Simulation summary

hexagonal zinc telluride [P6₃mc], +1% uniaxial strain along [11-20] by AM05 -> volume 28.4 Å³/atom [experiment: unstrained ZnTe (P63mc): volume = 27.59 Å³/atom (diffraction)]
LiTaS3 [Pnma], +3% biaxial strain in the (010) plane by DFT-PBEsol -> volume 18.5 Å³/atom
A15 Nb₃Si, +1.2% biaxial strain in the (111) plane by DFT (LDA) -> volume 16.1 Å³/atom [experiment: unstrained Nb3Si (Pm-3m): volume = 18.79 Å³/atom (diffraction)]
Ga6TeSe2S3 [P3m1], +0.5% uniaxial strain along [1-100] by BEEF-vdW -> volume 26.5 Å³/atom
Pt₈Cu₃AgGa₄ [Immm] by DFT-PBEsol -> volume 14.1 Å³/atom
C8H14O4 [P1], at 1.5 GPa by PET-OMAD-S+D3(BJ) (machine-learned potential) -> volume 7.2 Å³/atom [experiment: C8H14O4 (P1) at ambient pressure: volume = 8.53 Å³/atom (296 K, diffraction)]
Be₂AsN₃ [Cmc2₁] by DFT-PBEsol -> volume 8.7 Å³/atom
Ti₂Cu₃ [I4/mmm] by PET-OMat-S (machine-learned potential) -> volume 13.9 Å³/atom [experiment: volume = 13.77 Å³/atom (diffraction)]
SnPb₄S₃Se₂ [I4/mmm] by DFT-HSE06 -> volume 27.4 Å³/atom
AgLaO2 [R-3m] by DFT-r2SCAN -> volume 19.4 Å³/atom
Cu2Sb-type manganese aluminum germanide, -0.5% uniaxial strain along [100] by DFT-PBEsol -> volume 14.4 Å³/atom [experiment: unstrained MnAlGe (P4/nmm): volume = 15.15 Å³/atom (diffraction)]
GaAlPAs [Pmm2] by GFN1-xTB (tight binding) -> volume 22.2 Å³/atom
Li₂BaCd₂Ge₂ [R3̄m], +2% uniaxial strain along [1-100] by CHGNet 0.3.0 (machine-learned potential) -> volume 23.8 Å³/atom
RaMoF6 [R-3m] by DFT-PBEsol -> volume 15.5 Å³/atom
IrSbTe [P2₁3], -1% biaxial strain in the (111) plane by DFT-r2SCAN -> volume 22.0 Å³/atom
MnIr₂In₄ [R3̄m] by HSE12s (remark: not the ground state) -> volume 19.0 Å³/atom